Task: estimate the PBE+D3(BJ) result for ordered W0.5Mo0.5SeTe (space group P3m1, #156).
Answer: V/N 21.9 Å³/atom

Experimentally, TaVO5 (Pnma) at ambient pressure has a volume of 16.19 Å³/atom (diffraction).
Task: estimate the DFT-LDA result for TaVO5 (space group Pm) (at 9 GPa).
Answer: V/N 10.9 Å³/atom

As measured, Li (Im-3m) has a volume of 21.05 Å³/atom (20 K, diffraction).
Q: What does SevenNet-0 (machine-learned potential) give for Li (space group Im-3m)?
A: The V/N is 20.1 Å³/atom.

Task: estimate the rev-vdW-DF2 result for ordered GeS0.5Se0.5 (space group Pmn21, #31).
Answer: V/N 22.2 Å³/atom

Q: What does GGA-PBEsol give for SiPb (space group I-4m2)?
A: The V/N is 23.3 Å³/atom.

Task: estimate the GGA-PBEsol result for In3Sn2 (space group Fmmm, #69) ((001) in-plane biaxial strain of +1.6%).
Answer: V/N 26.2 Å³/atom

Task: estimate the MACE-MPA-0 (machine-learned potential) result for Pt3In5Al (space group P3m1).
Answer: V/N 21.9 Å³/atom

Q: What does LAK give for FeNiSi4 (space group P4/mmm, #123)?
A: The V/N is 13.0 Å³/atom.

Task: estimate the SevenNet-l3i5 (machine-learned potential) result for Pb3ZrTi2O9 (space group P4mm, #99).
Answer: V/N 14.5 Å³/atom

Task: estimate the SevenNet-0 (machine-learned potential) result for Mg2HfSiO6 (space group R3, #146).
Answer: V/N 10.3 Å³/atom

Q: What does LAK give for Rh3Si2 (space group P-3m1, #164)?
A: The V/N is 14.3 Å³/atom.

Q: What does PET-OMAD-S (machine-learned potential) give for ordered Sn0.25Si0.75 (space group R3, #146)?
A: The V/N is 23.1 Å³/atom.

Q: What does r²SCAN give for Hf2CSn MAX phase (space group P63/mmc)?
A: The V/N is 17.3 Å³/atom.

Q: What does r²SCAN give for L12 Fe3Ni?
A: The V/N is 11.6 Å³/atom.

Q: What does GGA-PBEsol give for MgCdZnO3 (space group Cm, #8)?
A: The V/N is 13.1 Å³/atom.

Task: estimate the GGA-PBEsol result for HfSi3O8 (space group C2/m, #12).
Answer: V/N 8.9 Å³/atom

Task: estimate the rev-vdW-DF2 result for B2NAs (space group P3m1, #156).
Answer: V/N 12.1 Å³/atom

Q: What does GGA-PBE give for ScInN2 (space group R-3m) (+1% biaxial strain in the (0001) plane)?
A: The V/N is 12.5 Å³/atom.

Q: What does GGA-PBE give for ordered Sn0.75Si0.25O2 (space group R-3, #148)?
A: The V/N is 10.4 Å³/atom.

Task: estimate the r2SCAN+SOC result for Sc2PbHfO6 (space group R-3) (at 3 GPa).
Answer: V/N 14.0 Å³/atom

Task: estimate the Stillinger-Weber (force field) result for ordered Cd0.5Zn0.5Se0.5Te0.5 (space group P3m1, #156) (-1.5% [1-100] uniaxial strain).
Answer: V/N 27.9 Å³/atom

Q: What does MACE-MPA-0 (machine-learned potential) give for GeSiN2O (space group P21, #4) ((100) in-plane biaxial strain of +2%)?
A: The V/N is 13.6 Å³/atom.

Task: estimate the SevenNet-0 (machine-learned potential) result for CdSnSb2 (space group P3m1, #156) (+1% [0001] uniaxial strain).
Answer: V/N 36.8 Å³/atom

As measured, unstrained CuAlO2 (R-3m) has a volume of 10.04 Å³/atom (diffraction).
Task: estimate the WC result for 3R-copper aluminum oxide ((0001) in-plane biaxial strain of +0.8%).
Answer: V/N 10.1 Å³/atom